DFT results

| Crystal | Space group | Case | experiment | Theory | Remark | Result |
|---|---|---|---|---|---|---|
| Hf4ZrC5 | R-3m | -2.25% biaxial strain in the (0001) plane | - | DFT-PBEsol | - | average volume per atom 11.9 Å3/atom |
| Ga2NAs | P-4m2 | - | - | PET-OMAD-S (machine-learned potential) | - | average volume per atom 16.4 Å3/atom |
| spinel Si3N4 | - | - | a = 7.8 Å (γ, powder, X-ray diffraction), density 4.012 g/cm³ (γ (cubic spinel), polycrystal) | DFT-PBE | - | cell length a 7.810 angstrom; mass density 3.912 g/cc; mean NN distance 1.822 angstrom; minimum distance from N to its nearest neighbors 1.792 angstrom; longest center-to-vertex distance in the N coordination polyhedron 1.896 angstrom |
| Co2Pt6Zn4Si3 | Cmcm | - | - | DFT-PBE | - | formation enthalpy -0.38 eV atom⁻¹ |
| NdS | Fm-3m | +2.4% uniaxial strain along [001] | - | DFT-PBE | - | magnetization M 1.84 μ_B/atom |
| Fe2AlB2 | Cmmm | - | volume 9.28 Å³/atom (diffraction) | PET-OMat-S (machine-learned potential) | - | average volume per atom 9.0 Å3/atom |
| Li4CoZnIn2 | R3m | +1.6% biaxial strain in the (10-10) plane, other dimensions held | - | DFT-PBEsol | - | mean NN distance 2.661 angstrom; minimum distance from In to its nearest neighbors 2.623 angstrom; longest center-to-vertex distance in the In coordination polyhedron 3.255 angstrom |
| B2NP | P-3m1 | - | - | PW91 | doubtful: it includes the strain energy of another functional's geometry | formation enthalpy 1.20 eV atom⁻¹ |
| BeCl2 | P-3m1 | - | BeCl2 (phase not stated): density 1.9 g/cm³ (298 K) | PBE+D3(BJ) | - | cell length a 3.232 angstrom; mass density 2.549 g/cc; mean NN distance 2.249 angstrom; minimum distance from Cl to its nearest neighbors 2.249 angstrom; longest center-to-vertex distance in the Cl coordination polyhedron 2.249 angstrom |
| ScRuGe2 | Fm-3m | - | - | DFT-PBE | - | average volume per atom 16.1 Å3/atom |
| Au5HCl4 | I4/mmm | at 3 GPa | - | rVV10 | doubtful: the gap is so narrow that the bands may be crossed or inverted | calculated band gap 0.11 eV |
| Sn2S3Te | R-3m | - | - | DFT-PBEsol | - | cell length a 7.725 angstrom; c 17.76 angstrom; mass density 5.005 g/cc; mean NN distance 2.639 angstrom; minimum distance from S to its nearest neighbors 2.583 angstrom; longest center-to-vertex distance in the S coordination polyhedron 2.600 angstrom |
| Ga2Al2PAs3 | Cm | - | - | DFT-PBE | - | directionally averaged hole effective mass (harmonic mean) 0.185 m0 |
| Na4SSe | P4/mmm | +2% biaxial strain in the (001) plane | - | DFT-PBEsol | - | directionally averaged hole effective mass (harmonic mean) 0.821 m0; strain energy 2.461 meV atom⁻¹; avg. in-plane stress (+ = tension) 1.103 GPa |
| MgNi3CuP10 | R3m | - | - | DFT-PBE | - | average volume per atom 17.3 Å3/atom |
| Sn3C2Ge | P63mc | +3% biaxial strain in the (11-20) plane | - | rSCAN | - | density of states within about 0.4 eV of the Fermi energy 0.209 states/eV per atom |
| Cu2MgHfO4 | P-3m1 | - | - | MACE-MPA-0 (machine-learned potential) | - | lowest ω_opt(Γ) (< 0 if imaginary) -31.61 1/cm |
| 2H-AuAlO2 | P63/mmc | - | - | PBEsol+D3 | without LO-TO splitting | maximum zone-center phonon frequency (no LO-TO splitting) 792 1/cm |
| NbCrCN | P3m1 | - | - | DFT-r2SCAN | - | density of states within about 0.2 eV of the Fermi energy 0.184 states/eV per atom; average Fermi velocity 2.718 10⁵ m/s |
| SnZrO3 | Pm-3m | on the lattice of PbZrO3 | - | SCAN | - | C44 60.60 GPa; Poisson's ratio (Voigt–Reuss–Hill average) 0.298; polycrystalline longitudinal sound velocity 6.764 km s⁻¹; vt (polycrystal) 3.630 km s⁻¹; θD^el 497.5 K |
| Fe3NiB4 | Pm | +0.8% biaxial strain in the (010) plane | - | DFT-PBE | - | longest center-to-vertex distance in the Fe coordination polyhedron 2.190 angstrom; out-of-plane strain normal to (010) -0.737 % |
| Cd3MnAs2I2 | P3m1 | +2% uniaxial strain along [1-100] | - | MACE-MPA-0 (machine-learned potential) | - | strain energy 0.784 meV atom⁻¹; tension-positive uniaxial stress 0.584 GPa |
| Na2S | Pnma | - | Na2S (Fm-3m): density 1.86 g/cm³ (298 K) | DFT-PBEsol | - | mass density 2.056 g/cc; mean NN distance 2.771 angstrom; cell length a 7.072 angstrom; lattice parameter b 4.277 angstrom; c 8.336 angstrom; shortest interatomic distance involving Na 2.725 angstrom |
| Na3NbS4 | P-43m | - | - | WC | doubtful | directionally averaged hole effective mass (harmonic mean) 4.092 m0 |
| CdZnP2S6 | C2 | +1% biaxial strain in the (001) plane | - | PBE+D3(BJ) | doubtful | directionally averaged hole effective mass (harmonic mean) 0.864 m0 |
| cristobalite-type BAsO4 | I-4 | +1.5% biaxial strain in the (110) plane, other dimensions held | - | DFT-PBEsol | without LO-TO splitting | maximum zone-center phonon frequency (no LO-TO splitting) 941 1/cm |
| CuMnO2 | P-1 | +4.5% biaxial strain in the (001) plane | - | DFT-PBEsol | doubtful: the k-points may have missed a band edge, or a crossing of bands | effective mass of electrons 0.92 m0 |
| KCoNiIn9 | P-6m2 | +1.2% biaxial strain in the (10-10) plane | - | DFT-PBEsol | - | calculated band gap 0.00 eV |
| P2O3 | P-3m1 | at 3 GPa | - | DFT-PBEsol | - | density of states within about 0.2 eV of the Fermi energy 0.140 states/eV per atom |
| TiSiC2 | P3m1 | -2.4% uniaxial strain along [1-100] | - | MACE-MPA-0 (machine-learned potential) | - | average volume per atom 11.8 Å3/atom |
| SnSi3 | Pm | on the lattice of GeSi3 | - | rev-vdW-DF2 | - | calculated band gap 0.00 eV |
| WMo2 | P-3m1 | +3% uniaxial strain along [0001] | - | DFT-r2SCAN | doubtful | strain energy 11.98 meV atom⁻¹ |